PET-MAD-S 1.6+D3(BJ) (machine-learned potential) gives H3TeCCl3 (space group P21/c) (-1% uniaxial strain along [010]) an atomic volume of 18.7 Å³ per atom. When unstrained H3TeCCl3 (P21/c) is measured, the volume is 18.84 Å³/atom (diffraction). PET-MAD-S 1.6 (machine-learned potential) predicts that ordered SrPd2AsSb0.5P0.5 (space group P4mm, tetragonal) has an atomic volume of 20.3 Å³ per atom. GGA-PBEsol gives Y2Sc3N5 (yttrium scandium nitride) (space group C2/m, monoclinic) (-1.5% uniaxial strain along [100]) an atomic volume of 12.3 Å³ per atom. PET-MAD-S 1.6 (machine-learned potential) gives ZrWMo2N4 (zirconium tungsten molybdenum nitride) (space group P2/m, monoclinic) (+3% uniaxial strain along [010]) an atomic volume of 10.7 Å³ per atom. PET-OMat-S (machine-learned potential) gives Bi2VAsO8 (space group I-4, tetragonal) (-0.8% biaxial strain in the (110) plane) an atomic volume of 13.0 Å³ per atom. vdW-DF-cx predicts that RuNiSi2 (space group P21) (-3% uniaxial strain along [001]) has an atomic volume of 12.1 Å³ per atom. GGA-PBE predicts that SnTiSi2O8 (space group Cmmm) has an atomic volume of 9.8 Å³ per atom. PET-MAD-S 1.6 (machine-learned potential) gives BC8 tin (-2% uniaxial strain along [001]) an atomic volume of 31.9 Å³ per atom. Experiment gives unstrained Sn (I41/amd) a volume of 27.06 Å³/atom (298 K, diffraction). GGA-PBEsol predicts that BaFe2PAs (space group I4mm, tetragonal) (+3.6% uniaxial strain along [110]) has an atomic volume of 18.3 Å³ per atom. GGA-PBEsol predicts that ordered Mg0.5Zn0.5O (space group R-3m, rhombohedral) has an atomic volume of 9.5 Å³ per atom. SevenNet-l3i5 (machine-learned potential) predicts that NbW6MoPt4 (space group Pm) has an atomic volume of 16.1 Å³ per atom. PET-OMAD-S (machine-learned potential) gives In2ScAlO6 (indium scandium aluminum oxide) (space group P4/mmm, tetragonal) an atomic volume of 11.4 Å³ per atom. GGA-PBEsol gives Ba3In2O3S3 (space group Imm2, orthorhombic) an atomic volume of 22.9 Å³ per atom. PET-OMAD-S (machine-learned potential) predicts that Li4NCl (space group R-3m) (-3% biaxial strain in the (0001) plane) has an atomic volume of 11.8 Å³ per atom. r2SCAN meta-GGA gives Ti2IrNiSi2 (titanium iridium nickel silicide) (space group Pmn21, orthorhombic) an atomic volume of 13.8 Å³ per atom. GGA-PBE predicts that PdZnAl4 intermetallic (space group I422, tetragonal) (+2.4% biaxial strain in the (100) plane) has an atomic volume of 16.6 Å³ per atom. vdW-DF-cx predicts that CuAlAsCl (space group R3m, rhombohedral) has an atomic volume of 22.0 Å³ per atom. GGA-PBEsol predicts that ordered Hg0.5Zn0.5Se (space group P3m1, trigonal) (+0.5% biaxial strain in the (0001) plane) has an atomic volume of 25.8 Å³ per atom. GGA-PBEsol gives Ba2LaTaO6 (barium lanthanum tantalum oxide) (space group C2/m, monoclinic) an atomic volume of 15.8 Å³ per atom. PW91 predicts that CoVS4 (cobalt vanadium sulfide) (space group Cmmm, orthorhombic) has an atomic volume of 16.5 Å³ per atom. PET-MAD-S 1.6 (machine-learned potential) predicts that tetragonal PbTiO3 (space group P4mm) has an atomic volume of 13.1 Å³ per atom. Experiment gives it a volume of 12.62 Å³/atom (298 K, diffraction). DFT-LDA predicts that Pb5SnS3Se3 (space group Cm, monoclinic) has an atomic volume of 26.0 Å³ per atom. DFT-LDA predicts that TeSO6 (space group R-3) has an atomic volume of 9.2 Å³ per atom. r2SCAN meta-GGA gives TiNiSi2 (titanium nickel silicide) (space group Pmn21, orthorhombic) an atomic volume of 12.8 Å³ per atom.